First-principles data

According to LDA, Te_As in InAlPAs in P3m1 (1-in-9 replacement) has a calculated largest E_g near the Fermi energy of 0.406 eV and a calculated ε(lowest unoccupied) − ε(highest occupied) of 0.000 eV.
According to PBE, V_P[0] in wurtzite boron phosphide (supercell size: 36 atoms) has a calculated largest E_g near the Fermi energy of 0.765 eV and a calculated ε(lowest unoccupied) − ε(highest occupied) of 0.000 eV. Experimentally, undoped BP (adamantine, F-43m) has a band gap of 2.0 eV (300 K).
At the PBEsol level, V_O[0] (next to 2 Zr) in Ba2ZrTiO6 in Cm (supercell size: 30 atoms) (remark: doubtful: the moment doesn't fit the electron count, so bands are partly filled on this k-mesh) shows a calculated largest E_g near the Fermi energy of 1.706 eV and a calculated ε(lowest unoccupied) − ε(highest occupied) of 0.000 eV. Experiment gives undoped Ba2ZrTiO6 (alloy, Pm-3m) a band gap of 3.3 eV (diffuse reflectance).
According to PBEsol, V_Ca[0] (10-fold site) in anti-K2NiF4-type Ca4Sb2O (supercell size: 35 atoms) has a calculated largest E_g near the Fermi energy of 0.938 eV and a calculated ε(lowest unoccupied) − ε(highest occupied) of 0.000 eV.
According to HSE06, V_Si[0] in SnGeSi2O8 in Cmmm (supercell size: 24 atoms) has a calculated largest E_g near the Fermi energy of 2.274 eV, a calculated ε(lowest unoccupied) − ε(highest occupied) of 0.450 eV, a total spin moment per cell of 4 Bohr magnetons and a highest spin moment of any atom of 0.682 Bohr magnetons.
According to revPBE, B_i[0] in Na3BN2 in P21/c (supercell size: 24 atoms) has a calculated largest E_g near the Fermi energy of 1.136 eV and a calculated ε(lowest unoccupied) − ε(highest occupied) of 0.585 eV.
At the LDA level, V_Te[0] (site 1 of 9) in Bi2Sb4Te9 in P1 (supercell size: 30 atoms) shows a calculated largest E_g near the Fermi energy of 0.289 eV and a calculated ε(lowest unoccupied) − ε(highest occupied) of 0.289 eV.
According to LDA, CuCo4AlSe8 in F-43m has a calculated largest E_g near the Fermi energy of 0.219 eV and a calculated ε(lowest unoccupied) − ε(highest occupied) of 0.219 eV.
At the LDA level, W4S7Se in P3m1 shows a calculated largest E_g near the Fermi energy of 0.701 eV and a calculated ε(lowest unoccupied) − ε(highest occupied) of 0.701 eV.
At the PBE+D3(BJ) level, Si2GeN4 in P21/m shows a calculated largest E_g near the Fermi energy of 3.571 eV and a calculated ε(lowest unoccupied) − ε(highest occupied) of 3.571 eV.
According to TPSS, YSeH in P-6m2 (biaxially strained by +0.5% in the ordered crystal's own (0001) plane) has a calculated largest E_g near the Fermi energy of 1.655 eV and a calculated ε(lowest unoccupied) − ε(highest occupied) of 1.655 eV.
According to r2SCAN, ordered Ge0.625Si0.375 in R3m has a calculated largest E_g near the Fermi energy of 0.510 eV and a calculated ε(lowest unoccupied) − ε(highest occupied) of 0.510 eV.
According to HSEsol, V_Nb[0] in Li2TaNbO6 in R3 (supercell size: 40 atoms) has a calculated largest E_g near the Fermi energy of 1.622 eV, a calculated ε(lowest unoccupied) − ε(highest occupied) of 0.000 eV, a total spin moment per cell of 5 Bohr magnetons and a highest spin moment of any atom of 0.988 Bohr magnetons.
At the HSE06@PBE level, V_S[0] in proustite (silver thioarsenite) (supercell size: 28 atoms) shows a calculated largest E_g near the Fermi energy of 1.485 eV and a calculated ε(lowest unoccupied) − ε(highest occupied) of 1.485 eV. Measurements on undoped Ag3AsS3 (R3c) find an optical gap of 2.01 eV (with the transitions taken as indirect, at an unstated temperature, from a Tauc plot).
According to PBEsol0, V_O[0] (site 3 of 10) in ordered Ta1.5Nb0.5O5 in Pm (supercell size: 28 atoms) has a calculated largest E_g near the Fermi energy of 3.491 eV and a calculated ε(lowest unoccupied) − ε(highest occupied) of 1.294 eV.
According to HSEsol, Ce2SnSiO8 in I-4m2 has a calculated largest E_g near the Fermi energy of 2.892 eV and a calculated ε(lowest unoccupied) − ε(highest occupied) of 2.892 eV.